| crystal | space group | system | experimental value | theory | remark | result |
|---|---|---|---|---|---|---|
| AuNi$_3$ | P6$_3$/mmc | - | Ni0.75Au0.25 (alloy, Fm-3m): saturation moment per atom = 0.32 μB (quenched solid solution, from saturation magnetisation extrapolated to 0 K) | PBEsol+SOC | - | net magnetization 0.37 μB per atom |
| GeSi$_4$C | Imm2 | - | - | DFT-PBEsol | - | density of states N(E) averaged over approximately E$_F$ ± 0.2 eV 0.044 states/eV per atom |
| Co5Ni3Pt2 | Amm2 | - | - | SevenNet-l3i5 (machine-learned potential) | without LO-TO splitting | ω$_{max}$(Γ) 286 cm⁻¹ |
| C$_4$H$_4$Cl$_2$HgN$_2$O | P2$_1$/c | under 3 GPa | C4H4Cl2HgN2O (P21/c) at ambient pressure: volume = 13.60 Å³/atom (295 K, diffraction) | rVV10 | - | V/N 11.7 Å3/atom |
| ZrK$_2$Cl$_4$Br$_2$ | I4/m | - | - | TM | - | V/N 28.4 Å3/atom |
| Co$_{12}$MoTaTi$_2$ | Fmm2 | - | - | PBEsol+DMFT | - | computed energy band gap 0.00 eV |
| CaLiGa3 | I-4m2 | on the lattice of CaZnGa3 | - | DFT (r2SCAN) | - | elastic stiffness c33 108.0 GPa; elastic stiffness c44 38.31 GPa; Poisson's ratio from the Hill-averaged bulk and shear moduli 0.219; longitudinal sound velocity v$_l$ (polycrystalline) 4.926 km s⁻¹; S-wave velocity of the polycrystalline material 2.954 km s⁻¹; Debye temperature from elastic wave velocities 364.2 K |
| Al$_2$GeS | I$\bar{4}$2d | under 2 GPa | - | hybrid DFT (HSE06) | - | computed lowest direct bandgap 2.129 eV; directional harmonic mean hole mass ⟨1/m$_h$*⟩⁻¹ 0.527 mₑ; median optical excitation energy 4.823 eV |
| CaNi2GeSi | P4/nmm | - | - | MACE-MPA-0 (machine-learned potential) | - | enthalpy of formation -0.58 eV/atom |
| ordered In$_{0.25}$Al$_{0.75}$Se | P6$_3$mc | with the lattice vectors of InAl$_3$Te$_4$ | - | HSE06+D3(BJ) | - | computed lowest direct bandgap 1.273 eV; median optical excitation energy 5.378 eV |
| PdMn$_2$Hf$_3$ | P4/mmm | - | - | BEEF-vdW | doubtful: the average over energy may be far from the value at the Fermi level itself, and can even change the other way | density of states N(E) averaged over approximately E$_F$ ± 0.2 eV 0.482 states/eV per atom |
| Mg$_3$Au$_4$Cr | I4/mmm | - | - | DFT-PBEsol | not the ground state | enthalpy of formation -0.37 eV/atom |
| SnAg$_2$MgSe$_4$ | I$\bar{4}$2m | +1.5% biaxial strain parallel to (110) | - | DFT (r2SCAN) | - | strain-induced change in total energy 2.799 meV per atom; mean biaxial stress (tension positive) 1.120 GPa |
| MnAs$_2$Se$_2$ | P$\bar{3}$m1 | - | - | rev-vdW-DF2+SOC | - | density of states N(E) averaged over approximately E$_F$ ± 0.2 eV 0.480 states/eV per atom; largest local magnetic moment (spin contribution) 2.240 Bohr magnetons; largest orbital moment magnitude on any atom 0.021 Bohr magnetons |
| C$_7$H$_3$AtN$_4$ | P2$_1$ | under 1.5 GPa | - | HSE06+D3(BJ) | doubtful | conduction-band effective mass 5.53 mₑ |
| MoNaF$_6$ | Fm$\bar{3}$m | - | - | MS-PBEl | doubtful: it includes the strain energy of another functional's geometry | enthalpy of formation -2.50 eV/atom |
| Hf2NbC2N | Imm2 | - | - | DFT (r2SCAN) | - | density of states N(E) averaged over approximately E$_F$ ± 0.2 eV 0.275 states/eV per atom |
| CuMn$_4$V$_5$ | P4/mmm | under 3 GPa | - | SevenNet-l3i5 (machine-learned potential) | - | V/N 11.9 Å3/atom |
| FeMoSrP$_2$ | I$\bar{4}$m2 | 120° spiral spin structure | - | DFT (r2SCAN) | doubtful | energy difference E − E(ferromagnetic start) 20.53 meV per Fe atom |
| Pd$_4$CrW | P4/mmm | with the lattice vectors of WMoPd$_4$ | - | AM05 | - | density of states N(E) averaged over approximately E$_F$ ± 0.2 eV 0.990 states/eV per atom |
| Ag$_2$B$_2$S$_3$Se | C2 | C2 chemical order, 46% hetero-pairs | - | PET-OMat-S+D3(BJ) (machine-learned potential) | - | V/N 16.3 Å3/atom |
| UCo2Ge2 | I4/mmm | +0.8% biaxial strain in the (001) plane | - | DFT (r2SCAN) | - | density of states N(E) averaged over approximately E$_F$ ± 0.2 eV 1.118 states/eV per atom; DOS spin polarization near E$_F$ 44.91 %; largest local magnetic moment (spin contribution) 2.246 Bohr magnetons |
| Ru$_3$W | Imm2 | -3% strain applied along the [001] axis | - | PET-OMAD-S (machine-learned potential) | - | V/N 13.7 Å3/atom |
| CoFe$_6$ | R$\bar{3}$m | under 1.5 GPa | - | MS-B86bl | - | net magnetization 2.30 μB per atom |
| tin monoxide (SnO) | P6$_3$mc | - | SnO (P4/nmm): volume = 17.48 Å³/atom (diffraction) | DFT (LDA) | - | V/N 17.6 Å3/atom |
| C8H6I2N2 | Pca21 | - | - | MS-PBEl | - | conduction-band effective mass 1.58 mₑ |
| In$_2$SSe$_2$ | Cc | - | - | PET-OMat-S (machine-learned potential) | - | enthalpy of formation -0.53 eV/atom |
| copper(II) tantalate (CuTa$_2$O$_6$) | P$\bar{4}$2$_1$m | - | - | DFT (r2SCAN) | - | largest local magnetic moment (spin contribution) 0.719 Bohr magnetons; ΔE vs. P42/mnm order 0.371 meV per atom |
| Rb4IrS4 | C2/m | - | - | DFT (r2SCAN) | not the ground state | enthalpy of formation -0.93 eV/atom |
| Cu$_3$Mn$_4$LuO$_{12}$ | Im$\bar{3}$ | - | - | DFT (r2SCAN) | - | enthalpy of formation -1.88 eV/atom |
| Fr$_2$TeCl$_6$ | Fm$\bar{3}$m | +2.4% biaxial strain parallel to (110) | - | DFT (r2SCAN) | doubtful | conduction-band effective mass 0.76 mₑ |
| titanium diselenide (TiSe$_2$) | R$\bar{3}$m | under 8 GPa | - | rMS-RPBEl | - | density of states N(E) averaged over approximately E$_F$ ± 0.2 eV 0.302 states/eV per atom; mean carrier speed at the Fermi energy 5.078 10⁵ m/s |